Calculated properties

| compound | symmetry | case | method | remark | result | expt. |
|---|---|---|---|---|---|---|
| triclinic Hf2MoO6 | P-1, No. 2 | tungsten-for-molybdenum substitution, substituted fraction x = 1/4 | PBEsol | - | lattice parameter a 3.299 Å; cell parameter along the b axis 4.040 Å; c-axis lattice parameter 7.867 Å; doped-site bond distance d_avg, averaged over the 6 nearest neighbours 1.989 Å; change in average atomic volume 0.099 % | - |
| monoclinic YLuS2Te | C2, No. 5 | - | PET-OMat-S (machine-learned potential) | - | bulk modulus K 48 GPa | - |
| cubic Ta3Pd | Pm-3n, No. 223 | neutral palladium-on-tantalum antisite, Pd-rich limit, 32-atom supercell | MACE-MPA-0 (machine-learned potential) | - | defect formation enthalpy ΔH_f -0.4 eV | - |
| BaCaAu2 | P4/mmm | (110) surface, 8.0 Å film | AM05 | - | density of electronic states g(E) within roughly 0.2 eV on either side of the Fermi level 0.641 states/eV per atom | - |
| Fe2Pd3Ni | - | film with its surfaces parallel to the (100) planes, t_film ≈ 12 Å, surface ∥ parent {112}_tet, Mn replacing the outermost Fe | PBEsol | - | density of electronic states g(E) within roughly 0.2 eV on either side of the Fermi level 0.799 states/eV per atom; spin polarisation of the electronic states near the Fermi level -54.89 %; largest single-site spin moment (m_max) 4.012 μ_B | - |
| tetragonal Mn2Ge | I4/mmm, No. 139 | - | PBEsol | - | volume 13 Å3/atom | - |
| orthorhombic CaYZn4 (100) surface | Immm, No. 71 | t_film = 4.4 Å | LDA | doubtful: it includes the strain energy of another functional's geometry | γ_surf 1.1 J/m^2 | - |
| CaRuO4 | I41/amd | Ir substituting for Ru, 1 in 8 | r2SCAN+rVV10 | - | net spin magnetic moment per cell 1 μ_B; largest single-site spin moment (m_max) 0.888 μ_B | - |
| cubic V6WSi | Pm-3, No. 200 | - | r2SCAN+SOC | - | density of electronic states g(E) within roughly 0.4 eV on either side of the Fermi level 0.880 states/eV per atom | - |
| cubic Ti2NbSn | Fm-3m, No. 225 | aluminum-for-tin substitution, substituted fraction x = 1/8 | v2-sregTM | - | density of electronic states g(E) within roughly 0.4 eV on either side of the Fermi level 0.804 states/eV per atom | - |
| monoclinic PtCdAg3 | Cm, No. 8 | - | SOGGA | doubtful: it includes the strain energy of another functional's geometry | energy relative to the composition-weighted average of PtAg4 and PtCd4 in their I4/m forms -46.41 meV/atom | - |
| tetragonal ScAl4N5 | I-4m2, No. 119 | erbium-for-scandium substitution, substituted fraction x = 1/5 | MS0 | doubtful: it includes the strain energy of another functional's geometry | ΔE_sub 0.3 eV | - |
| rhombohedral Hf2Zr3C2N3 | R3m, No. 160 | fluorine-for-carbon substitution (next to 3 Hf and 3 Zr), substituted fraction x = 1/8 | r2SCAN | - | lattice parameter a 3.267 Å; c-axis lattice parameter 40.01 Å; doped-site bond distance d_avg, averaged over the 6 nearest neighbours 2.448 Å; change in average atomic volume 0.274 % | - |
| IrCoGa2 | Fm-3m | neutral Ir-on-Co antisite, 32-atom cell, from the pure elements | PBEsol | - | defect formation enthalpy ΔH_f -0.1 eV | - |
| orthorhombic Au6Ag5Ge | Immm, No. 71 | neutral silver-on-gold antisite (next to 6 Ag, 4 Au and 2 Ge), 36-site supercell | r2SCAN | - | density of electronic states g(E) within roughly 0.4 eV on either side of the Fermi level 0.290 states/eV per atom | - |
| LiAgGa2S4 | I-42m | Ge substituting for Ga, 1 in 8 | r2SCAN | - | calculated max. energy gap near E_F 0.955 eV; calculated energy gap between occupied and unoccupied states 0.000 eV | - |
| AgIn3 | P-6m2 | (11-20) surface, 9.7 Å film | PET-MAD-S 1.6 (machine-learned potential) | doubtful: the cells may differ in a second way, such as a distortion that only some of them made, so their differences needn't come from the stated change | γ_surf 0.4 J/m^2 | - |
| tetragonal Sr2IrO4 (distrontium iridium tetroxide) | I4/mmm, No. 139 | - | r2SCAN | - | calculated bandgap energy 0.0 eV | Sr2IrO4 (K2NiF4-type layered perovskite, I41/acd): band gap 0.41 eV (single crystal, 10 K, reflectance spectroscopy with Kramers-Kronig analysis) |
| Ta3Al2 | P4/mbm | (100) surface, 6.9 Å film | PBEsol | - | work function 4.4 eV | - |
| HfSnSe4 | - | atomically thin sheet | r2SCAN | - | work function 6.2 eV | - |
| beta′-molybdenum trioxide | - | tin-for-molybdenum substitution (site 1 of 2), substituted fraction x = 1/8 | HSE06 | - | calculated max. energy gap near E_F 2.006 eV; calculated energy gap between occupied and unoccupied states 0.000 eV | undoped MoO3 (Pnma): optical gap 3.05 eV (direct edge, optical spectra) |
| SmRh | Pm-3m | neutral Rh vacancy, 32-atom cell, Sm-rich | PBEsol | - | defect formation enthalpy ΔH_f -0.3 eV | - |
| cubic CaMgGa2 | Fm-3m, No. 225 | - | MS2 | - | ΔH_f -0.3 eV per atom | - |
| tetragonal MgPt2In (100) surface | I4/mmm, No. 139 | t_film = 6.2 Å | PBEsol | - | density of electronic states g(E) within roughly 0.2 eV on either side of the Fermi level 0.439 states/eV per atom | - |
| cubic Ag4TaNb3O12 | Im-3m, No. 229 | - | r2SCAN | - | hole effective mass m_h* harmonically averaged over directions 1.582 m0 | - |
| triclinic NaNi2In2 | P-1, No. 2 | - | GAM | - | volume 22 Å3/atom | - |
| CuZr2Sb3 | P-4m2 | neutral Cu vacancy, 24-atom cell | LDA | - | density of electronic states g(E) within roughly 0.4 eV on either side of the Fermi level 0.557 states/eV per atom | - |
| orthorhombic Fe3Ga | Cmcm, No. 63 | - | PBEsol | - | volume 12 Å3/atom | Fe3Ga (Pm-3m): volume 12.67 Å³/atom (diffraction) |
| cubic Ti3AuC | Pm-3m, No. 221 | - | r2SCAN+rVV10 | - | density of electronic states g(E) within roughly 0.4 eV on either side of the Fermi level 0.578 states/eV per atom | - |
| monoclinic Cd2ZnS2Te | Cm, No. 8 | - | r2SCAN | doubtful | hole effective mass m_h* harmonically averaged over directions 0.606 m0 | - |
| monoclinic AuCuGe4P4 | P2/c, No. 13 | - | r2SCAN | - | ΔH_f 0.2 eV per atom | - |
| tetragonal La3Cu2BiO8 | P4mm, No. 99 | - | TASK | doubtful: the average over energy may be far from the value at the Fermi level itself, and can even change the other way | density of electronic states g(E) within roughly 0.4 eV on either side of the Fermi level 0.155 states/eV per atom | - |